First-principles data

* CaMg2Sb2 (space group P-3m1), ε_[11-20] = +0.5%, uniaxial: GW (G0W0 from LDA) calculated energy gap 1.38 eV
* ZnPb3O4 (space group P4mm): revPBE+D3(BJ) CBM effective mass 0.38 m_e
* ordered Mg0.5Cd0.5ScV (space group Cmmm), +2.4% (001) biaxial strain: GGA-PBEsol cell volume per atom 19.0 Å3/atom
* BP (space group P-6m2), +2% biaxial strain in the (0001) plane, other dimensions held: DFT-LDA energy difference ΔE with respect to the unstrained lattice 19.83 meV per atom, avg. in-plane stress (+ = tension) 9.938 GPa
* ordered Sn1.5Si1.5N4 (space group R3): PET-OMAD-S (machine-learned potential) lowest zone-center optical phonon frequency (negative if imaginary) 105.2 cm-1
* MoW2S9 (space group Cmmm), at 1 GPa: GFN1-xTB (tight binding) cell volume per atom 27.2 Å3/atom
* ordered Mg0.5Zn0.5S0.25Se0.75 (space group P3m1), under biaxial strain of +1% in the (0001) plane, other dimensions fixed: GGA-PBEsol lowest zone-center optical phonon frequency (negative if imaginary) 39.51 cm-1, relative permittivity εr (electronic contribution, averaged over directions) 5.722, static refractive index n(0) averaged over directions 2.392
* Ge2SSe (space group Amm2): DFT-LDA CBM effective mass 0.25 m_e
* ordered TaMoSe2.5Te1.5 (space group P3m1): GGA-PBE magnetic moment 0.00 μ_B/atom
* Mo2AsP (space group P-6m2), on the lattice of Ta2AsP: GGA-PBEsol calculated energy gap 0.00 eV
* Sc6GaTe2 (space group P-62m): SevenNet-l3i5 (machine-learned potential) (remark: without LO-TO splitting) ω_max(Γ) 216 cm-1
* ordered In0.5Ga0.5Sb (space group P3m1), +2% (0001) biaxial strain: GGA-PBEsol cell volume per atom 32.3 Å3/atom
* lithium manganese orthosilicate (space group Fmm2): r²SCAN highest spin magnetic moment among all atomic sites 4.349 Bohr magnetons
* HfSiGe2 (space group P-4m2): PET-OMAD-S (machine-learned potential) elastic stiffness constant C11 77.89 GPa, elastic stiffness constant C12 38.30 GPa, elastic stiffness constant C13 75.46 GPa, elastic stiffness constant C33 131.2 GPa, elastic stiffness constant C44 -22.78 GPa
* B1 magnesia, ε_[111] = +1.5%, uniaxial: rigid-ion Morse (force field) cell volume per atom 9.6 Å3/atom [lab value: unstrained MgO (Fm-3m): volume = 9.35 Å³/atom (300 K, diffraction)]
* ScBi2AlO6 (space group R3): SevenNet-l3i5 (machine-learned potential) enthalpy of formation -2.09 eV/atom